Simulation summary

orthorhombic sodium ditungstate (Na2W2O7) (Cmce) / r2SCANh / average volume per atom 14.3 A^3/atom [experimental value: volume 14.36 Å³/atom (diffraction)]
monoclinic gallium(III) sulfide / revPBE / calculated minimum direct energy gap 1.67 eV [experimental value: band gap 3.05 eV (monoclinic, single crystal, 300 K, thermoreflectance)]
monoclinic lanthanum oxysulfate (La2O2(SO4)) (C2/c) / HSE06+D3 / calculated bandgap energy 6.87 eV [experimental value: band gap 5.3 eV (monoclinic)]
rhombohedral boron suboxide (B6O) (R-3m) / revPBE / heat of formation -0.66 eV per atom
Cu2MgSiS4 (Pmn21) / RPBE / average volume per atom 19.7 A^3/atom [experimental value: volume 18.83 Å³/atom (293 K, diffraction)]
tetragonal germanium dioxide / r2SCAN0 / bulk modulus B 284 GPa [experimental value: bulk modulus 258 GPa (rutile, K' assumed 7)]
corundum-type chromia / rVV10 / Cr spin magnetic moment m_s 2.21 μ_B [experimental value: ordered moment 2.8 μB (for Cr, 4.2 K)]
6H-perovskite Ba3ZnSb2O9 / HSEsol / heat of formation -2.24 eV per atom
tetragonal TmAu2 (I4/mmm) / rev-vdW-DF2 / heat of formation -0.94 eV per atom
spinel cadmium chromite / SCAN (remark: in its own antiferromagnetic order) / total magnetic moment per atom 0.00 μ_B/atom
gadolinium orthoferrite (GdFeO3) / BLYP / bulk modulus B 153 GPa [experimental value: bulk modulus 182 GPa (GdFeO3-type perovskite, isothermal, from high-pressure compression)]
monoclinic Pt5Se4 (P21/c) / HSEsol / a 6.548 angstrom / lattice constant b 4.581 angstrom / lattice constant c 11.057 angstrom / interaxial angle β 101.78 deg [experimental value: a = 6.577, b = 4.61, c = 11.122 Å (X-ray diffraction, on the paper's own axes)]